Simulation summary

| Compound | Symmetry | Case | Method | Remark | Result | lab value |
|---|---|---|---|---|---|---|
| ordered AlSe0.75S0.25 | P3m1 | - | PBE+D3(BJ) | doubtful | volume 23.7 Å³/atom | - |
| YScIn2N4 | Pmmm | uniaxial strain ∥ [001]: +2% | PBEsol | - | volume 12.9 Å³/atom | - |
| ordered Ga0.5Al0.5 | P-3m1 | (0001) biaxial strain, ε = +3.6% | PET-MAD-S 1.6 (machine-learned potential) | - | energy relative to the unstrained cell 8.779 meV/atom; mean in-plane stress, positive in tension 2.165 GPa | - |
| MgHfSi2O7 | C2 | - | LDA | - | theoretical smallest direct gap 4.642 eV | - |
| Y2ScGaAlN5 | Cm | - | PBEsol | - | theoretical smallest direct gap 1.370 eV | - |
| Cr5FeSe3Te3 | P3m1 | (0001) biaxial strain, ε = -1.5% | PBEsol | - | density of states within about 0.4 eV of the Fermi level 0.748 states/eV per atom; spin polarisation near the Fermi level 18.45 %; largest spin moment on one atom 3.147 μB; energy relative to the unstrained cell 3.137 meV/atom; mean in-plane stress, positive in tension -1.724 GPa | - |
| ScBi2GaO6 | R-3 | (0001) biaxial strain, ε = -1% | MACE-MPA-0 (machine-learned potential) | - | energy relative to the unstrained cell 2.362 meV/atom; mean in-plane stress, positive in tension -2.868 GPa | - |
| trisodium arsenide | Fm-3m | uniaxial strain ∥ [110]: -0.5% | SevenNet-0+D3(BJ) (machine-learned potential) | - | volume 21.4 Å³/atom | unstrained Na3As (P63/mmc): volume = 25.17 Å³/atom (diffraction) |